Calculated properties

Calculations on triclinic C₂₀H₁₆Br₄FeS₈Se₈ [P1̄] with r2SCAN+D3(BJ) yield a cell volume per atom of 15.7 Å^3/atom. With TASK, we obtain for rhombohedral Cs1 Er1 O2 [R3̄m] (with the lattice vectors of CsScO₂) a magnetization M of 0.75 Bohr magnetons per atom. Calculations on orthorhombic Ga4 Mn3 [Immm] with GGA-PBEsol yield a cell volume per atom of 13.6 Å^3/atom. With r²SCAN, we obtain for rhombohedral ordered Sn₀.₁₂₅Si₀.₈₇₅C [R3m] (under biaxial strain of +2% in the (0001) plane) a hole effective mass (harmonic mean over directions) of 0.618 m_0, an energy relative to the unstrained structure of 14.47 meV atom⁻¹ and an avg. in-plane stress (+ = tension) of 10.24 GPa. With HSE, we obtain for rhombohedral Ca1 O6 Pb2 Ru1 [R3̄] a computed energy band gap of 0.00 eV. With r²SCAN, we obtain for Al6GaP4As3 [R3m] (-1.6% biaxial strain in the (0001) plane) a cell volume per atom of 20.9 Å^3/atom. With GGA-PBEsol, we obtain for wurtz-stannite Cu₂MnSiSe₄ a lattice constant a of 7.832 angstrom, a unit cell dimension b of 6.683 angstrom, a c of 6.444 angstrom, a density of 5.179 g/cm3 and an average nearest-neighbor distance of 2.345 angstrom. With r²SCAN, we obtain for orthorhombic Sc₂Te₃ (scandium(III) telluride) [Fddd] (under 0.5 GPa pressure) a cell volume per atom of 30.0 Å^3/atom. Measurements on Sc2Te3 (Fddd) at ambient pressure find a volume of 29.41 Å³/atom (298 K, diffraction). With MS-PBEl, we obtain for monoclinic Rh7 Sn3 [C2/m] a density of states within about 0.2 eV of the Fermi energy of 0.551 states/eV per atom. Calculations on monoclinic Ge3 O8 Zn2 [C2/m] with GGA-PBEsol yield a Voigt–Reuss–Hill shear modulus of 47.46 GPa, an isotropic Young's modulus in the Voigt–Reuss–Hill (VRH) scheme of 129.7 GPa, a Poisson's ratio (Hill) of 0.366, an isotropic aggregate V_P of 6.208 km s⁻¹ and a S-wave velocity of the polycrystalline material of 2.854 km s⁻¹. Calculations on orthorhombic As1 La1 N1 Ni2 [Cmcm] (sheared by +4.5% between the [001] and [010] axes) with r²SCAN yield an average nearest-neighbor distance of 2.156 angstrom, a shortest Ni nearest-neighbour distance of 1.954 angstrom and a longest Ni bond length in the first coordination shell of 1.958 angstrom. With TASK, we obtain for orthorhombic As2 B1 In4 P3 [Imm2] a hole effective mass (harmonic mean over directions) of 0.172 m_0. Calculations on tetragonal Cd2 Mg1 Pd5 [I4/mmm] with PET-MAD-S 1.6 (machine-learned potential) yield a compression modulus of 120 GPa. With PET-MAD-S 1.6 (machine-learned potential), we obtain for Pt2Al [I4/mmm] a compression modulus of 181 GPa. With BLYP, we obtain for KOH [R3m] a cell volume per atom of 16.6 Å^3/atom. In experiments on KOH (P21/c), the volume is 14.04 Å³/atom (diffraction). With r²SCAN, we obtain for tetragonal Pd5 Ti3 [P4/mmm] (under uniaxial strain of -2.4% in the [100] direction) a cell volume per atom of 15.3 Å^3/atom. Calculations on rhombohedral Co2 Fe2 Mn3 [R3m] (under biaxial strain of +1% in the (0001) plane) with HSE yield a density of states within about 0.2 eV of the Fermi energy of 0.859 states/eV per atom, an energy relative to the unstrained structure of 4.533 meV atom⁻¹ and an avg. in-plane stress (+ = tension) of 7.184 GPa. Calculations on triclinic ordered Li₂Sn₀.₅Si₀.₅S₃ [P1] (under uniaxial strain of +1.5% in the [100] direction) with HSE yield a lattice constant a of 6.584 angstrom, a unit cell dimension b of 6.694 angstrom, a c of 6.807 angstrom, a density of 2.429 g/cm3, an average nearest-neighbor distance of 2.262 angstrom and a shortest S nearest-neighbour distance of 2.076 angstrom. With r2SCAN+D3(BJ), we obtain for C15H10O2 [P-1] (remark: doubtful: the cell isn't fully relaxed) a cell volume per atom of 9.2 Å^3/atom. Experimentally, C15H10O2 (P-1) has a volume of 9.78 Å³/atom (296 K, diffraction). Calculations on orthorhombic Ge1 Li2 S4 Zn1 [Aem2] with GW (G0W0 from HSE06) yield a computed energy band gap of 4.83 eV. In experiments on Ge1 Li2 S4 Zn1 (α, orthorhombic), the band gap is 4.07 eV. Calculations on rock-salt strontium oxide with r²SCAN yield a compression modulus of 94 GPa. Measurements on it find a bulk modulus of 87.3 GPa (298 K, adiabatic). With HISS, we obtain for monoclinic C₆H₄S₄ [P2₁/c] (under 3 GPa pressure) a computed lowest direct band-gap energy E_dir of 2.250 eV and a hole effective mass (harmonic mean over directions) of 1.527 m_0. Calculations on C4H5N3O5 [P-1] with r2SCAN+D3(BJ) yield a cell volume per atom of 9.4 Å^3/atom. As measured, it has a volume of 9.84 Å³/atom (170 K, diffraction). With DFT-LDA, we obtain for YAu3Si2 [P6/mmm] a density of states within about 0.2 eV of the Fermi energy of 0.407 states/eV per atom.